[HISS+SOC] La2GaAl2Ge (P-6m2, #187) (remark: without LO-TO splitting): highest phonon wavenumber at q = 0 (without LO–TO splitting) = 360 cm^-1
[PBEsol] Ti3MoAl2 (P4/mmm, #123), on the lattice of Ti3MoGa2: average DOS within approximately ±0.2 eV of the Fermi level = 0.654 states/eV per atom, Drude plasma energy ħω_p averaged over directions = 2.673 eV, in-plane Drude plasma frequency = 2.870 eV, bare c-axis plasma frequency ωp,c = 2.228 eV, bulk resistivity × MFP, directional mean = 19.81 10⁻¹⁶ Ω m², in-plane ρ0 × λ (⊥ c) = 17.27 10⁻¹⁶ Ω m²
[rMGGAC] AgGa2PTe2 (I-4m2) (remark: doubtful): mh* (harmonic average over directions) = 0.301 m₀
[PBEsol] Mn3Si (Pm-3n): lowest zone-center optical phonon frequency (negative if imaginary) = 171.6 cm^-1
[PBEsol] Tl2HgTe2 (P21/m, #11): lowest zone-center optical phonon frequency (negative if imaginary) = 10.51 cm^-1
[DD-PBE0+SOC] CaBiSe3 (C2/m, #12): calculated band-gap energy = 1.11 eV
[HSE06] PdSn2 (Pnnm, #58): calculated band-gap energy = 0.00 eV [experimental value: PdSn2 (I41/acd): band gap = 0 eV (a metal, no gap)]
[PBEsol] Mg2AuCu3 (R-3m, #166): bulk elastic modulus = 110 GPa
[r²SCAN+SOC] SrCuO2 (Cmcm, #63), at 5 GPa: average DOS within approximately ±0.2 eV of the Fermi level = 0.166 states/eV per atom
[SCAN] Hf2TiFe6Sn3 (Immm, #71) (remark: doubtful: it includes the strain energy of another functional's geometry): ΔE_mix vs. Fm-3m TiFe2Sn and Fm-3m HfFe2Sn = 5.928 meV atom⁻¹
[PBEsol] half-Heusler LuPdBi (remark: without LO-TO splitting): highest phonon wavenumber at q = 0 (without LO–TO splitting) = 148 cm^-1
[r²SCAN] HfSi5C6 (R3, #146), -1.5% biaxial strain in the (0001) plane (remark: without LO-TO splitting): highest phonon wavenumber at q = 0 (without LO–TO splitting) = 913 cm^-1
[HSE06] ordered Hf0.5Ti0.5O2 (I41md, #109): cell length a = 6.667 Å, cell parameter along the c axis = 6.172 Å, crystal density = 7.030 g/cc, mean nearest-neighbour distance = 1.961 Å, minimum first-shell coordination distance d_min of O = 1.926 Å, distance from oxygen to the furthest atom in its first coordination sphere = 2.084 Å [experimental value: Hf0.5Ti0.5O2 (Pbcn): density = 7.21 g/cm³]
[PET-OMat-S (machine-learned potential)] Ta5Rh (P4/mmm, #123), -2% biaxial strain in the (001) plane: E_strain = 10.86 meV atom⁻¹, direction-averaged in-plane stress σip (positive for tension) = -5.018 GPa
[B1WC] GaAl2BSb4 (Amm2, #38): calculated min. direct gap = 0.499 eV
[PBEsol] γ-silicon nitride (Fd-3m, #227), +1% biaxial strain in the (111) plane: volume = 8.4 Å3/atom [experimental value: unstrained Si3N4 (P63/m): volume = 10.39 Å³/atom (200 K, diffraction)]
[r²SCAN+rVV10] Tl4Cu3AgS4 (I-42m, #121) (remark: doubtful: the cell and its end members may not have kept one structure): ΔE_mix vs. P4/nmm TlCuS and P4/nmm TlAgS = 20.64 meV atom⁻¹
[LDA] K2TlInCl8 (I-4, #82), at 3 GPa: volume = 24.6 Å3/atom
[PBEsol] LaAu2ZnSi (I-4m2, #119): c33 = 136.7 GPa, c44 = 40.45 GPa, Drude plasma energy ħω_p averaged over directions = 4.704 eV, in-plane Drude plasma frequency = 5.055 eV, bare c-axis plasma frequency ωp,c = 3.909 eV, bulk resistivity × MFP, directional mean = 15.10 10⁻¹⁶ Ω m²
[PBEsol+D3(BJ)] In2Ga3P3Sb2 (R3m, #160): volume = 24.7 Å3/atom
[HSE06] CsRbSn2O3 (R-3m, #166), -1.6% biaxial strain in the (10-10) plane (remark: without LO-TO splitting): highest phonon wavenumber at q = 0 (without LO–TO splitting) = 705 cm^-1
[PET-OMat-S (machine-learned potential)] NbWSiC3 (P3m1), -0.8% biaxial strain in the (10-10) plane: E_strain = 1.654 meV atom⁻¹, direction-averaged in-plane stress σip (positive for tension) = -2.735 GPa
[LDA] ordered MgSe0.25Te0.75 (I-42m, #121), -0.8% biaxial strain in the (001) plane: E_strain = 0.527 meV atom⁻¹, direction-averaged in-plane stress σip (positive for tension) = -0.300 GPa
[SevenNet-l3i5 (machine-learned potential)] Nb3Cr (P4/mmm, #123): formation enthalpy = 0.07 eV/atom